sodium scandium zirconium selenide (Na<sub>3</sub>Sc<sub>3</sub>Zr<sub>2</sub>Se<sub>10</sub>) (C2/m, no. 12), start: r²SCAN / GW (G0W0@r2SCAN) / theoretical bandgap energy: 1.60 eV
potassium sodium lead chloride (KNaPbCl<sub>6</sub>) (P-31c, no. 163) / r2SCAN+rVV10 / first-stage gravimetric Cl<sub>2</sub> release capacity: 7.4 %
intermetallic Li<sub>5</sub>Pd<sub>6</sub>Pb<sub>3</sub> (Cm, no. 8) / DFT-r2SCAN / crystal density: 8.90 g/cm^3 / E<sub>hull</sub> (compound itself excluded from the hull): 85 meV atom⁻¹ / energy of cohesion: 3.28 eV/atom / DOS(E<sub>F</sub>): 0.34 per eV per atom
lead hafnium molybdenum oxide (Pb<sub>2</sub>HfMoO<sub>6</sub>) (P-1, no. 2) / r2SCAN+U / magnetization M: 0.00 μB/atom
CuAu-I In<sub>0.5</sub>Al<sub>0.5</sub>As / DFT-HSE06 / theoretical min. direct gap: 1.46 eV / crystal density: 4.75 g/cm^3 / E<sub>hull</sub> (compound itself excluded from the hull): 14 meV atom⁻¹
Sc2IrCu (Fm-3m) / DFT-PBE / V/N: 17.0 Å^3/atom
Li5PrO4 (C2/m) / DFT-HSE06 (remark: 4f levels left out) / theoretical min. direct gap: 5.48 eV
platinum zirconium selenide (PtZr<sub>2</sub>Se<sub>6</sub>) (R-3, no. 148), nonmagnetic calculation / DFT-r2SCAN / V/N: 25.9 Å^3/atom
intermetallic GdRhIn (P-62m, no. 189) / DFT-PBE / site magnetic moment (max.): 6.97 μ_B / saturation magnetization: 0.00 T / unsigned degree of spin polarisation at E<sub>F</sub>: 0.0 % / FM stabilisation energy against the most favourable competing order: -4 meV per magnetic atom
potassium niobium tungsten oxide (KNbWO<sub>6</sub>) (P3, no. 143) / DFT-r2SCAN / V/N: 15.7 Å^3/atom
cesium nickel tin chloride (Cs<sub>2</sub>NiSnCl<sub>6</sub>) (P-6m2, no. 187) / r2SCAN+rVV10 / magnetization M: 0.00 μB/atom
manganese cobalt nickel germanide (Mn<sub>2</sub>Co<sub>3</sub>NiGe<sub>2</sub>) (Pn-3m, no. 224), double counting: fixed, kelvin: 600 / PBEsol+DMFT at 600 K with a fixed double counting, paramagnetic / theoretical paramagnetic-phase band gap from dynamical mean-field theory: 0.0 eV / maximum persistent local moment μ<sub>loc</sub> (one Cartesian component, paramagnetic DMFT): 3.5 μ_B / highest DMFT-calculated instantaneous local moment along the quantization axis: 3.64 μ_B
thallium tantalum sulfide (Tl<sub>3</sub>TaS<sub>4</sub>) (Pmn2<sub>1</sub>, no. 31) / DFT-PBE / V/N: 34.8 Å^3/atom [expt.: Tl3TaS4 (I-43m): volume = 28.20 Å³/atom (diffraction)]
palladium aluminum sulfide (PdAl<sub>2</sub>S<sub>4</sub>) (P4<sub>2</sub>/mcm, no. 132) / r2SCAN+rVV10 / formation energy per atom: -0.95 eV/atom
CsSbS<sub>2</sub> (Pbcn, no. 60) / r2SCAN+rVV10 / theoretical min. direct gap: 2.46 eV
Pr2Fe3Co6Si9 (Cmmm) / DFT-r2SCAN / V/N: 13.2 Å^3/atom
MnO(OH) (Pmn21) / r2SCAN+rVV10 / crystal density: 4.40 g/cm^3 / E<sub>hull</sub> (compound itself excluded from the hull): -25 meV atom⁻¹ / energy of cohesion: 4.63 eV/atom [expt.: MnO(OH) (manganite, P21/c): density = 4.33 g/cm³ (single crystal)]
copper cobalt iron sulfide (CuCo<sub>2</sub>FeS<sub>4</sub>) (C2, no. 5) / r2SCANh / magnetization M: 0.00 μB/atom
BaPbLaFeO<sub>6</sub> (P1, no. 1) / DFT-HSE06 / V/N: 13.8 Å^3/atom
GeSbI2 (P-3m1) / DFT-HSE06 / theoretical min. direct gap: 0.40 eV
tetragonal CsPb<sub>2</sub>Br<sub>5</sub> / r2SCANh / theoretical min. direct gap: 4.28 eV / crystal density: 5.57 g/cm^3
CrRuAs (Pnma) / DFT-PBE / V/N: 14.7 Å^3/atom
Zn2GeS4 (I-42m) / DFT-r2SCAN / formation energy per atom: -0.73 eV/atom
WTeBr<sub>4</sub> (I4, no. 79) / r2SCAN+rVV10 / theoretical min. direct gap: 1.23 eV